Calculated properties

r²SCAN+rVV10 gives orthorhombic Ag₃Sb (Pmm2, no. 25) (+2% uniaxial deformation along [001]) a cell volume per atom of 19 A^3/atom. As measured, unstrained Ag3Sb (Pmm2) has a volume of 18.93 Å³/atom (diffraction).
HSE06 gives rhombohedral InYN₂ (R3m, no. 160) a theoretical energy gap of 1.6 eV.
PBEsol+D3(BJ) gives HgZnSe2 (P-3m1) a theoretical energy gap of 0.4 eV.
r2SCAN gives hexagonal sodium bismuth sulfide (P6̄m2, no. 187) (in the InBiS₂ lattice) a theoretical energy gap of 1.4 eV. Experiment gives NaBiS2 (alloy, Fm-3m) a band gap of 1.4 eV (nanostructure, optical absorption).
WC predicts that trigonal NbSi₄C₃Ge₂ (P3m1, no. 156) (external pressure of 3 GPa) has a DOS within ~0.2 eV of EF of 0.373 states/eV per atom.
LDA predicts that trigonal CrTiVN₃ (P3̄m1, no. 164) (in the CrTiNbN₃ lattice) has a net spin moment of 0.3 μ_B/atom.
PBE predicts that melilite-type Ca₂CoSi₂O₇ (NM calculation) (remark: doubtful) has a theoretical energy gap of 0.0 eV.
PBE+D3 gives trigonal Ag₂PbAsI (P3m1, no. 156) (under biaxial strain of +0.75% in the (0001) plane) a cell volume per atom of 28 A^3/atom.
r2SCAN gives SrZnF4 (Cmc21) a cell volume per atom of 14 A^3/atom. Experimentally, SrZnF4 (I41/a) has a volume of 14.42 Å³/atom (diffraction).
PBE+D3(BJ) gives NiSbTe4 (P2/m) a cell parameter a of 5.258 angstrom, a b lattice parameter of 3.994 angstrom, a c lattice constant of 7.406 angstrom, a D_calc of 7.382 g/cm^3, a mean nearest-neighbor separation of 2.697 angstrom and a cell angle beta (conventional cell) of 92.51 °.
r2SCAN gives hexagonal ThPd₂H₂ (P6/mmm, no. 191) a softest optical mode frequency at q = 0 (negative if unstable) of 58.82 1/cm.
PBEsol gives monoclinic zirconium germanate (P2₁/c, no. 14) an electron band mass of 0.48 m_e.